WC gives HfZrGe2 [R-3m, no. 166] (using the HfTiGe2 cell parameters) a density of states within about 0.2 eV of the Fermi level of 0.234 states/eV per atom and a mean Fermi velocity of 4.836 10⁵ m/s.

r2SCAN+SOC gives TaNb3Ni2 [Amm2, no. 38] a density of states within about 0.2 eV of the Fermi level of 0.801 states/eV per atom.

DFT (PBEsol) predicts that MgTi2Au3 [P4/mmm, no. 123] has a density of states within about 0.2 eV of the Fermi level of 0.953 states/eV per atom, a spin polarisation near the Fermi level of -0.25 % and a largest spin moment on one atom of 0.416 μB.

DFT-LDA predicts that Ti3Fe [Immm, no. 71] has a density of states within about 0.2 eV of the Fermi level of 1.058 states/eV per atom and a mean Fermi velocity of 2.543 10⁵ m/s.

DFT-LDA predicts that Ti4CN3 [I4/mmm, no. 139] (using the Zr4CN3 cell parameters) has a density of states within about 0.2 eV of the Fermi level of 0.422 states/eV per atom.

DFT-LDA predicts that ScZnGaIn [Pmmm, no. 47] has a density of states within about 0.2 eV of the Fermi level of 0.305 states/eV per atom and a mean Fermi velocity of 7.798 10⁵ m/s.

PBEsol+SOC gives Hf3VCN3 [Pmmm, no. 47] (remark: doubtful) a density of states within about 0.2 eV of the Fermi level of 0.395 states/eV per atom and a largest spin moment on one atom of 1.395 μB.

TPSS gives Hf2MoSb [P4/mmm] a density of states within about 0.2 eV of the Fermi level of 0.684 states/eV per atom and a mean Fermi velocity of 4.264 10⁵ m/s.

hybrid DFT (HSE06) gives ScCdPd4 [F-43m, no. 216] (using the ScCdNi4 cell parameters) a density of states within about 0.2 eV of the Fermi level of 0.265 states/eV per atom.

DFT (r2SCAN) gives V6CoSe2 [P-62m, no. 189] a density of states within about 0.2 eV of the Fermi level of 0.989 states/eV per atom.

DFT (PBEsol) gives VRu2Si [Fm-3m, no. 225] (P = 7.5 GPa) (remark: not the ground state) a density of states within about 0.2 eV of the Fermi level of 0.824 states/eV per atom, a mean Fermi velocity of 2.106 10⁵ m/s, a spin polarisation near the Fermi level of 64.51 % and a largest spin moment on one atom of 0.710 μB.

DFT (r2SCAN) predicts that GdB6 [Pm-3m, no. 221] has a density of states within about 0.2 eV of the Fermi level of 0.157 states/eV per atom, a spin polarisation near the Fermi level of -30.92 % and a largest spin moment on one atom of 6.685 μB. When GdB6 (Pm-3m) is measured, the ordered moment is 6.9 μB (for Gd, by neutron diffraction).